## Ti3Si2O (space group C2/m)
HSE06 results
remark: without LO-TO splitting
ω_max(Γ): 460 cm-1

## Co4WHf5 (space group P4/mmm, No. 123)
PET-OMat-S (machine-learned potential) results
remark: without LO-TO splitting
ω_max(Γ): 185 cm-1

## Cu5Ni6Rh (space group Immm, No. 71)
SevenNet-l3i5 (machine-learned potential) results
remark: without LO-TO splitting
ω_max(Γ): 272 cm-1

## SrPt4Sn (space group F-43m)
BEEF-vdW results
remark: without LO-TO splitting
ω_max(Γ): 194 cm-1

## ordered Sr0.5Ca0.5PdAl2Si (space group C2, No. 5)
PET-OMAD-S (machine-learned potential) results
remark: without LO-TO splitting
ω_max(Γ): 401 cm-1

## CBr3F (space group Pnma), at 3 GPa
r2SCAN+D3(BJ) results
remark: without LO-TO splitting
ω_max(Γ): 1059 cm-1

## ordered Si0.5Ge0.5 (space group P-3m1, No. 164)
PBEsol results
remark: without LO-TO splitting
ω_max(Γ): 472 cm-1
experiment: Si0.5Ge0.5 (diamond-type random alloy, Fd-3m): highest zone-centre phonon = 490 cm⁻¹ (film, 300 K, Raman scattering)

## UCo4Sn (space group F-43m)
MACE-MPA-0 (machine-learned potential) results
remark: without LO-TO splitting
ω_max(Γ): 252 cm-1

## ordered Cd0.25Zn0.75S0.75Te0.25 (space group R3m, No. 160)
LDA results
remark: without LO-TO splitting
ω_max(Γ): 304 cm-1

## Zr8Co2N (space group C2/m)
SevenNet-0 (machine-learned potential) results
remark: without LO-TO splitting
ω_max(Γ): 474 cm-1

## zinc-blende GaSb (space group F-43m, No. 216), -0.8% equibiaxial strain in (001)
LDA results
remark: doubtful: differences from other cells or methods may come from unequal k-meshes, smearings or other settings; without LO-TO splitting
ω_max(Γ): 234 cm-1
experiment: GaSb (F-43m): highest zone-centre phonon = 226 cm⁻¹ (by Raman scattering, on a bulk sample)

## Mg2B3 (space group C2/m)
PBEsol results
remark: without LO-TO splitting
ω_max(Γ): 1303 cm-1

## CsK2TlCl4 (space group P2/m)
PBEsol results
remark: without LO-TO splitting
ω_max(Γ): 154 cm-1

## Mo3Nb (space group P21/m, No. 11)
PET-OMat-S (machine-learned potential) results
remark: without LO-TO splitting
ω_max(Γ): 273 cm-1

## AgSc2 (space group I4/mmm, No. 139)
MACE-MPA-0 (machine-learned potential) results
remark: without LO-TO splitting
ω_max(Γ): 166 cm-1

## Ag5Mn (space group Amm2, No. 38)
PET-OMat-S (machine-learned potential) results
remark: not the ground state; without LO-TO splitting
ω_max(Γ): 169 cm-1

## AlNiCo (space group I4mm, No. 107)
MACE-MPA-0 (machine-learned potential) results
remark: without LO-TO splitting
ω_max(Γ): 289 cm-1

## CaLa2PbO6 (space group R-3)
PBEsol results
remark: without LO-TO splitting
ω_max(Γ): 564 cm-1

## Pb2SrBr6 (space group R-3m, No. 166)
rVV10 results
remark: without LO-TO splitting
ω_max(Γ): 165 cm-1

## Y3Ru2Pb (space group P4/mmm)
PET-OMat-S (machine-learned potential) results
remark: without LO-TO splitting
ω_max(Γ): 208 cm-1

## TiSi3C4 (space group Amm2, No. 38)
MACE-MPA-0 (machine-learned potential) results
remark: without LO-TO splitting
ω_max(Γ): 681 cm-1

## CaLaPt2Si4 (space group Amm2)
PBEsol results
remark: without LO-TO splitting
ω_max(Γ): 382 cm-1

## TiRu4W3 (space group I4/mmm, No. 139)
PBEsol results
remark: without LO-TO splitting
ω_max(Γ): 302 cm-1

## CaKSbBr2Cl4 (space group C2, No. 5)
PET-OMat-S (machine-learned potential) results
remark: without LO-TO splitting
ω_max(Γ): 235 cm-1

## Zn3Ag5 (space group Cmmm, No. 65)
MACE-MPA-0 (machine-learned potential) results
remark: without LO-TO splitting
ω_max(Γ): 158 cm-1

## Co3Pd2Mn (space group C2/m, No. 12)
MACE-MPA-0 (machine-learned potential) results
remark: without LO-TO splitting
ω_max(Γ): 216 cm-1

## C40 CrSi2 (space group P6222), +1% uniaxial strain along [0001]
r2SCAN results
remark: without LO-TO splitting
ω_max(Γ): 484 cm-1
experiment: CrSi2 (P6222): highest zone-centre phonon = 456 cm⁻¹ (the highest Raman-active mode, at 295 K, by Raman spectroscopy, on a single crystal)

## PtPd5 (space group P-62m, No. 189)
r2SCAN results
remark: without LO-TO splitting
ω_max(Γ): 210 cm-1

## CrWMo2C2N2 (space group P-3m1)
MACE-MPA-0 (machine-learned potential) results
remark: without LO-TO splitting
ω_max(Γ): 644 cm-1

## Cu3Co3Sb2 (space group Amm2, No. 38)
PET-OMat-S (machine-learned potential) results
remark: without LO-TO splitting
ω_max(Γ): 236 cm-1

## Ag12NiIn3 (space group P4/mmm)
SevenNet-l3i5 (machine-learned potential) results
remark: without LO-TO splitting
ω_max(Γ): 170 cm-1

## UAsTe (space group I4/mmm)
PBEsol results
remark: without LO-TO splitting
ω_max(Γ): 203 cm-1